First-principles data

Formula & Space group & Case & Functional & Remark & Result & lab value \\
\hline
Hf$_{2}$ZrV$_{2}$O$_{10}$ & R3m & - & r²SCAN & doubtful: two programs disagree under PBEsol & net magnetic moment μ 0.13 μB per atom & - \\
Ca2AlTaO6 & P4/mmm & - & MACE-MPA-0 (machine-learned potential) & - & minimum optical phonon frequency ω$_{min}$ at the Γ point (imaginary modes negative) 14.12 cm^-1 & - \\
SrHfSb$_{6}$ & Cm & under 3 GPa & RPBE & - & DOS near E$_{F}$ (about ±0.2 eV) 0.448 states/eV per atom & - \\
SrNb$_{3}$C$_{6}$ & R3m & - & MACE-MPA-0 (machine-learned potential) & - & Voigt–Reuss–Hill shear modulus 53.43 GPa; Young's modulus E in the Hill approximation 144.0 GPa; c$_{11}$ 293.6 GPa; c$_{12}$ 132.8 GPa; c$_{13}$ 97.25 GPa; c$_{33}$ 209.5 GPa & - \\
NbP & P$\bar{6}$m2 & - & GGA-PBE & - & average volume per atom 16.0 Å3/atom & - \\
CsAgFCl & P4/mmm & - & GGA-PBEsol & - & average electron effective mass 0.43 mₑ & - \\
Ni$_{2}$AlO$_{4}$ & Fd$\bar{3}$m & - & GGA-PBEsol & - & density 5.289 g/cc; average nearest-neighbor distance 1.854 angstrom; cell parameter a 8.059 angstrom; average Ni-site bond length (6 nearest neighbors) 1.981 angstrom & - \\
ordered CsCl$_{0.5}$Br$_{0.5}$ & P4/mmm & - & GW (G₀W₀@LDA) & - & calculated energy band gap 7.00 eV & - \\
InGa$_{2}$AlO$_{6}$ & Cm & [010] axis strained uniaxially by +3% & GGA-PBE & - & calculated direct band gap 2.236 eV & - \\
TiRh & R$\bar{3}$m & - & revPBE & - & DOS near E$_{F}$ (about ±0.2 eV) 0.928 states/eV per atom; average v$_{F}$ 4.408 10⁵ m/s; total energy with respect to the P$\bar{6}$m2 structure -31.87 meV/atom & - \\
YAlO$_{3}$ & R32 & under 4 GPa & HSE & - & calculated direct band gap 6.012 eV & - \\
Al$_{4}$TeSe$_{2}$S & - & ultrathin sheet, uniaxial strain ε$_{yy}$ = +2%, y in-plane and ⊥ shortest lattice vector & PET-OMAD-S+D3(BJ) (machine-learned potential) & - & minimum optical phonon frequency ω$_{min}$ at the Γ point (imaginary modes negative) 52.03 cm^-1 & - \\
MoZr$_{5}$N$_{6}$ & P$\bar{6}$m2 & - & PET-OMAD-S (machine-learned potential) & - & minimum optical phonon frequency ω$_{min}$ at the Γ point (imaginary modes negative) 76.57 cm^-1 & - \\
Li2Ge5 & P4/mbm & - & AM05 & - & average volume per atom 16.8 Å3/atom & - \\
CaMgAsI & Pmm2 & - & WC & - & average electron effective mass 0.21 mₑ & - \\
LiBi$_{6}$Se$_{8}$ & R$\bar{3}$ & - & GFN1-xTB (tight binding) & without LO-TO splitting & highest-frequency Γ mode without LO–TO splitting 248 cm^-1 & - \\
Cs$_{3}$CoBr$_{5}$ & I4/mcm & - & HSE & - & net magnetic moment μ 0.33 μB per atom & - \\
LaYCu$_{2}$Sb$_{4}$ & P4mm & under biaxial strain of +2.4% in the (110) plane, other dimensions fixed & GGA-PBEsol & - & DOS near E$_{F}$ (about ±0.2 eV) 0.318 states/eV per atom; average in-plane normal stress (+ tensile, − compressive) 3.843 GPa & - \\
MgZnAl4O8 & F-43m & +1.2% biaxial strain in the (001) plane & MACE-MPA-0+D3(BJ) (machine-learned potential) & - & average volume per atom 9.6 Å3/atom & - \\
CrOBr & - & ultrathin sheet, biaxial in-plane strain ε = -3% & optB86b-vdW & - & m$_{h}$* (harmonic average over directions) 0.585 mₑ; maximum atom-resolved spin moment 2.806 μB & - \\
ordered Sn$_{0.5}$Ge$_{0.5}$O$_{2}$ & Cmmm & +2% equibiaxial strain in (001) & PBEsol+D3(BJ) & - & minimum optical phonon frequency ω$_{min}$ at the Γ point (imaginary modes negative) 69.25 cm^-1 & - \\
BaSrW$_{2}$O$_{8}$ & I$\bar{4}$ & +2.25% equibiaxial strain in (001) & GGA-PBEsol & - & energy relative to the unstrained structure 4.986 meV/atom; average in-plane normal stress (+ tensile, − compressive) 2.507 GPa & - \\
FeNi$_{2}$Ge & P4/mmm & -1% equibiaxial strain in (001) & r²SCAN & not the ground state & calculated energy band gap 0.00 eV & - \\
NiZnTi$_{2}$O$_{6}$ & R3 & [1$\bar{1}$00] axis strained uniaxially by -3% & GGA-PBEsol & doubtful & m$_{h}$* (harmonic average over directions) 2.200 mₑ & - \\
LiCdAuSn & F$\bar{4}$3m & - & DFT-LDA & doubtful & average v$_{F}$ 10.46 10⁵ m/s & - \\
beta-Bi$_{2}$Pd & - & +1.2% equibiaxial strain in (001) & DFT-LDA & without LO-TO splitting & highest-frequency Γ mode without LO–TO splitting 111 cm^-1 & - \\
zinc-blende InAs & F-43m & +0.75% biaxial strain in the (110) plane & SevenNet-l3i5 (machine-learned potential) & - & minimum optical phonon frequency ω$_{min}$ at the Γ point (imaginary modes negative) 194.3 cm^-1 & - \\
TiOF & R$\bar{3}$m & -1% equibiaxial strain in (0001) & AM05 & - & net magnetic moment μ 0.33 μB per atom & - \\
HfSiO$_{4}$ & F$\bar{4}$3m & - & PET-MAD-S 1.6 (machine-learned potential) & - & average volume per atom 22.9 Å3/atom & HfSiO4 (I41/amd): volume = 10.73 Å³/atom (diffraction) \\
CuAl2O4 & Fd-3m & - & r²SCAN & - & calculated energy band gap 0.00 eV & - \\
Ga4Se3S & - & sheet & HSE06@PBE & doubtful & E$_{vac}$ − E$_{CBM}$ 3.53 eV & - \\
LaAlO3 & I4/mcm & - & r²SCAN & doubtful: it includes the strain energy of another functional's geometry & E$_{form}$ -3.68 eV per atom & LaAlO3 (perovskite, R-3c): formation enthalpy = -1801.6 kJ/mol (298 K) \\